MgZn4Se5 in I-4m2, no. 119, -4.5% biaxial (001) strain at constant perpendicular cell length by HISS -> calculated smallest direct gap 3.428 eV
lutetium sesquiselenide in R-3c, no. 167 by HSE06 hybrid DFT -> calculated smallest direct gap 3.230 eV
ZnSc2ZrN4 in I-4 by WC -> calculated smallest direct gap 2.694 eV
SrCuSF in P4/nmm, no. 129 by optB88-vdW -> calculated smallest direct gap 1.590 eV; vs experimental value: band gap 3.1 eV
BeZn3S4 in Amm2, no. 38 by HSE06 hybrid DFT -> calculated smallest direct gap 3.902 eV
SiGe3O8 in P-4, no. 81, (001) biaxial strain, ε = +2.4% by r2SCAN+D3(BJ) -> calculated smallest direct gap 4.966 eV
CaSnS3 in R-3c, no. 167 by HSE06 hybrid DFT -> calculated smallest direct gap 1.121 eV; vs experimental value: CaSnS3 (orthorhombic, Pnma): band gap 1.72 eV (film)
AgGa3As2Se2 in P-4m2, no. 115 by HSE06 hybrid DFT -> calculated smallest direct gap 0.908 eV
Ga3BP4 in P-4m2, no. 115, (001) biaxial strain, ε = +0.75% by HSE06 hybrid DFT -> calculated smallest direct gap 1.369 eV, E_strain 1.137 meV per atom, mean in-plane stress σ∥ (positive = tensile) 1.341 GPa
BaSrBiF in P4/nmm by DFT (PBEsol) -> calculated smallest direct gap 0.729 eV
ScCuSe2 in P-3m1, no. 164 by r2SCANh -> calculated smallest direct gap 1.500 eV
NaCdP in F-43m, no. 216 by DFT-LDA -> calculated smallest direct gap 0.150 eV
Be2Zn3S2Te3 in R3m, no. 160 by HSE06 hybrid DFT -> calculated smallest direct gap 1.589 eV, directionally averaged hole effective mass (harmonic mean) 0.326 m0
Zn2SSe in P-4m2, no. 115 by HSE06 hybrid DFT -> calculated smallest direct gap 2.790 eV
MgPbSeS in I41md by HSE06 hybrid DFT -> calculated smallest direct gap 1.699 eV, directionally averaged hole effective mass (harmonic mean) 0.231 m0
Cs2CdCl2Br2 in I4/mmm, no. 139 by r2SCAN0+SOC -> calculated smallest direct gap 5.238 eV
LiYPdSi in F-43m, no. 216 by MVS -> calculated smallest direct gap 0.830 eV
Ge2S3 in R-3, no. 148, uniaxial [0001] strain of +2%, laterally clamped by HSE06 hybrid DFT -> calculated smallest direct gap 1.125 eV
alpha-SnS in Pnma, +2.4% biaxial strain in the (010) plane by vdW-DF-cx (remark: doubtful: it relaxed to a cell whose proportions differ from the given one's by over 8%) -> calculated smallest direct gap 0.935 eV; vs experimental value: unstrained SnS (Pnma): smallest direct gap 1.23 eV (20 K, photoreflectance)
KNaBaSn in F-43m, no. 216 by LC-ωPBE -> calculated smallest direct gap 5.058 eV
Hf2GePtS8 in C2/m, no. 12, at the lattice parameters of Hf2SnPtS8 by r2SCAN meta-GGA -> calculated smallest direct gap 0.718 eV
GaBAs2 in P3m1, +2.4% biaxial strain in the (0001) plane by HSE03 -> calculated smallest direct gap 0.475 eV
Zn5S2Se2Te in Imm2, no. 44 by r2SCAN meta-GGA -> calculated smallest direct gap 1.620 eV
Mg5SSe4 in Immm, at 4 GPa by r2SCAN meta-GGA -> calculated smallest direct gap 2.568 eV
ScY2AlO6 in C2/m, no. 12, at the lattice parameters of ScIn2AlO6 by r2SCAN meta-GGA -> calculated smallest direct gap 4.772 eV
LaYCN2O2 in P3m1 by GW (G0W0@PBE) -> calculated smallest direct gap 5.160 eV
NaInTiF6 in P312, no. 149 by HSE06 hybrid DFT -> calculated smallest direct gap 4.232 eV, directionally averaged hole effective mass (harmonic mean) 1.772 m0, G_Hill 7.24 GPa, Young's modulus (Voigt–Reuss–Hill average) 19.52 GPa, second-order elastic constant C11 39.73 GPa, second-order elastic constant C12 24.58 GPa
tin dibromide in C2/m, no. 12, 8 GPa by DFT-LDA -> calculated smallest direct gap 1.315 eV; vs experimental value: SnBr2 (Pnma) at ambient pressure: band gap 3.4 eV
Li4BaAs2 in R-3m, no. 166 by RS-DDH -> calculated smallest direct gap 1.740 eV
BaSrS2O6 in R-3, no. 148 by HSE06 hybrid DFT -> calculated smallest direct gap 6.226 eV, directionally averaged hole effective mass (harmonic mean) 3.941 m0, G_Hill 15.22 GPa, Young's modulus (Voigt–Reuss–Hill average) 41.24 GPa, second-order elastic constant C11 78.59 GPa, second-order elastic constant C12 37.34 GPa
Hg3S2Se in R3m, no. 160 by SOGGA11-X -> calculated smallest direct gap 1.685 eV
NaLiAu2F8 in C2/m, +3.6% biaxial strain in the (001) plane, other dimensions held by GLLB-SC -> calculated smallest direct gap 4.143 eV